{"compound": "HfSc2Au", "space_group": "P4/mmm, #123", "method": "r²SCAN", "volume [Å³ per atom]": 21.3}
{"compound": "Ir3PtGe4", "space_group": "P4/mmm, #123", "method": "GGA-PBEsol", "volume [Å³ per atom]": 14.6}
{"compound": "NbZn2Ag", "space_group": "P4/mmm", "method": "GGA-PBEsol", "volume [Å³ per atom]": 15.3}
{"compound": "Zr2As2S", "space_group": "I4/mmm, #139", "method": "PET-MAD-S 1.6 (machine-learned potential)", "volume [Å³ per atom]": 33.2}
{"compound": "NaInS", "space_group": "Cmcm", "method": "r²SCAN", "volume [Å³ per atom]": 25.1}
{"compound": "Ba2MgZnGe2", "space_group": "P-4m2, #115", "method": "r²SCAN", "volume [Å³ per atom]": 27.5}
{"compound": "LiH", "space_group": "R3m, #160", "system": "-1.5% biaxial strain in the (0001) plane", "method": "GGA-PBEsol", "volume [Å³ per atom]": 7.8, "measured": "unstrained LiH (Fm-3m): volume = 8.45 Å³/atom (diffraction)"}
{"compound": "B20 PtAl", "method": "GGA-PBEsol", "volume [Å³ per atom]": 14.4}
{"compound": "Ca2Hg2SiGe", "space_group": "P-6m2", "method": "MS0", "volume [Å³ per atom]": 24.0}
{"compound": "SbGaS3", "space_group": "R3c, #161", "method": "PET-OMat-S (machine-learned potential)", "volume [Å³ per atom]": 22.9}
{"compound": "Y2ScRh3Ni3In3", "space_group": "Imm2, #44", "method": "r²SCAN", "volume [Å³ per atom]": 17.0}
{"compound": "AgAlSe2", "space_group": "P-4m2, #115", "system": "-1.5% biaxial strain in the (001) plane", "method": "PET-OMAD-S (machine-learned potential)", "volume [Å³ per atom]": 23.8, "measured": "unstrained AgAlSe2 (I-42d): volume = 23.83 Å³/atom (diffraction)"}
{"compound": "LiTiNO", "space_group": "Pmmn, #59", "method": "GGA-PBEsol", "volume [Å³ per atom]": 8.9}
{"compound": "MoSi2C3", "space_group": "P63mc, #186", "method": "r2SCAN+SOC", "volume [Å³ per atom]": 11.2}
{"compound": "MgSnBr6", "space_group": "R-3, #148", "system": "+3% biaxial strain in the (0001) plane", "method": "HISS+SOC", "volume [Å³ per atom]": 29.7}
{"compound": "Ba6Cu2AuBi3", "space_group": "Immm", "method": "GGA-PBEsol", "volume [Å³ per atom]": 34.2}